Benchmark for α-Al2O3 (R-3c)

Debye temperature. Calculations give 1002 K with optB88-vdW, 1036 K with PBE0, 1070 K with r2SCAN0, 1048 K with r2SCAN+D3, 980 K with PBE, 1049 K with SCAN, 1002 K with PBEsol, 1015 K with B3LYP, 1059 K with HSE06+D3, 1029 K with LDA, 1050 K with HSEsol, 1040 K with r2SCAN, 1054 K with LAK and 1037 K with HSE06. Experiment gives 980 K (sapphire, approximate, synthetic sapphire) and 1030 K (corundum, 298 K, from elastic constants, from room-temperature elastic moduli).

Poisson's ratio. Calculations give 0.235 with r2SCAN, 0.237 with MS2, 0.238 with PBE, 0.239 with LDA, 0.243 with SevenNet-l3i5 (machine-learned potential), 0.236 with AM05, 0.238 with HSE06, 0.238 with PBE0, 0.237 with revTPSS, 0.239 with PBEsol, 0.241 with rVV10, 0.233 with revPBE+D3, 0.237 with optB88-vdW and 0.236 with vdW-DF-cx. Experiment gives 0.26 (hexagonal, ceramic).

Volume. Calculations give 8.703 Å³/atom with PBE+rVV10L, 8.33 Å³/atom with HSEsol, 8.67 Å³/atom with PBEsol, at 300 K with vibrations, on the crystal relaxed again in that, 8.63 Å³/atom with vdW-DF3-opt2, 8.32 Å³/atom with LDA, 8.46 Å³/atom with HSE06, 8.628 Å³/atom with WC, 8.5 Å³/atom with r2SCAN, 8.46 Å³/atom with PBE0, 8.564 Å³/atom with PBEsol, 8.66 Å³/atom with rev-vdW-DF2, 8.46 Å³/atom with r2SCAN+rVV10, 8.5 Å³/atom with r2SCAN+U and 8.32 Å³/atom with r2SCAN0. Experiment gives 8.50 Å³/atom (diffraction), 8.50 Å³/atom (diffraction) and 8.47 Å³/atom (diffraction).